At the r2SCAN level, Ta3Ni4IrPt2 (Pmmn) shows a maximum atomic magnetic moment μ_max of 0.18 μ_B, a saturation magnetization of 0.00 T, an absolute value of the spin polarization at E_F of 0.0 % and an energy of the lowest non-ferromagnetic order relative to the ferromagnetic state of -1 meV per magnetic atom.
According to r²SCAN+rVV10, Li₂MnN₂H₂ (Ibam, no. 72) has a maximum atomic magnetic moment μ_max of 3.65 μ_B, a saturation magnetization of 0.00 T and an energy of the lowest non-ferromagnetic order relative to the ferromagnetic state of -526 meV per magnetic atom.
At the r2SCAN level, Li4CuF6 (C2/m) (remark: the magnetic order is undecided) shows a maximum atomic magnetic moment μ_max of 0.77 μ_B, a saturation magnetization of 0.11 T and an energy of the lowest non-ferromagnetic order relative to the ferromagnetic state of 0.0 meV per magnetic atom.
At the r2SCAN level, KNpO₃ (Pm3̄m, no. 221) shows a maximum atomic magnetic moment μ_max of 1.83 μ_B and a saturation magnetization of 0.00 T.
At the r²SCAN+rVV10 level, GdCu₄In (F4̄3m, no. 216) shows a maximum atomic magnetic moment μ_max of 7.06 μ_B, a saturation magnetization of 0.00 T, an absolute value of the spin polarization at E_F of 0.0 % and an energy of the lowest non-ferromagnetic order relative to the ferromagnetic state of -6 meV per magnetic atom. Experiment gives it an ordered moment of 6.9 μB (for Gd, 2 K, hot-neutron powder diffraction).
At the r2SCAN level, AmAsS (P4/nmm, no. 129) shows a maximum atomic magnetic moment μ_max of 5.94 μ_B, a saturation magnetization of 1.07 T, an absolute value of the spin polarization at E_F of 92 % and an energy of the lowest non-ferromagnetic order relative to the ferromagnetic state of 6 meV per magnetic atom.
According to r2SCAN, LiVPd₂ (I4/mmm, no. 139) has a maximum atomic magnetic moment μ_max of 2.01 μ_B, a saturation magnetization of 0.00 T, an absolute value of the spin polarization at E_F of 0.0 % and an energy of the lowest non-ferromagnetic order relative to the ferromagnetic state of -24.1 meV per magnetic atom.
At the PBE level, FePO4 (Cc) shows a maximum atomic magnetic moment μ_max of 3.60 μ_B, a saturation magnetization of 0.00 T and an energy of the lowest non-ferromagnetic order relative to the ferromagnetic state of -48 meV per magnetic atom. Measurements on FePO4 (Pnma) find an ordered moment of 4.15 μB (for Fe, at 2 K, by neutron diffraction, on a powder).
At the r2SCAN level, CaNi₄Cu (P6̄m2, no. 187) shows a maximum atomic magnetic moment μ_max of 0.57 μ_B, a saturation magnetization of 0.26 T, an absolute value of the spin polarization at E_F of 59 % and an energy of the lowest non-ferromagnetic order relative to the ferromagnetic state of 29 meV per magnetic atom.
According to PBE, Cu₂FeS₄ (P4̄2m, no. 111) has a maximum atomic magnetic moment μ_max of 1.40 μ_B, a saturation magnetization of 0.00 T and an energy of the lowest non-ferromagnetic order relative to the ferromagnetic state of -70 meV per magnetic atom.
According to r2SCAN, Ti₃Ni (I4̄2m, no. 121) has a maximum atomic magnetic moment μ_max of 0.42 μ_B, a saturation magnetization of 0.00 T, an absolute value of the spin polarization at E_F of 0.0 % and an energy of the lowest non-ferromagnetic order relative to the ferromagnetic state of -6 meV per magnetic atom.
At the r²SCAN+rVV10 level, CrAt₃ (P3̄1c, no. 163) shows a maximum atomic magnetic moment μ_max of 3.23 μ_B, a saturation magnetization of 0.24 T and an energy of the lowest non-ferromagnetic order relative to the ferromagnetic state of 4 meV per magnetic atom.
At the r2SCAN level, CsFe₄As₄ (Cmmm, no. 65) shows a maximum atomic magnetic moment μ_max of 2.72 μ_B, a saturation magnetization of 0.00 T, an absolute value of the spin polarization at E_F of 0.0 % and an energy of the lowest non-ferromagnetic order relative to the ferromagnetic state of -234 meV per magnetic atom.
According to r²SCAN+U, K2MgCrF6 (Pmc21) has a maximum atomic magnetic moment μ_max of 3.09 μ_B, a saturation magnetization of 0.00 T and an energy of the lowest non-ferromagnetic order relative to the ferromagnetic state of -3 meV per magnetic atom.
At the r²SCAN+rVV10 level, Cu₃Cd(OH)₆Cl₂ (R3̄m, no. 166) shows a maximum atomic magnetic moment μ_max of 0.68 μ_B, a saturation magnetization of 0.00 T and an energy of the lowest non-ferromagnetic order relative to the ferromagnetic state of -29 meV per magnetic atom.
At the r²SCAN+rVV10 level, Ba₃Ca₂Cl₉ (I4̄m2, no. 119) shows a maximum atomic magnetic moment μ_max of 0.08 μ_B, a saturation magnetization of 0.03 T, an absolute value of the spin polarization at E_F of 16 % and an energy of the lowest non-ferromagnetic order relative to the ferromagnetic state of 54.8 meV per magnetic atom.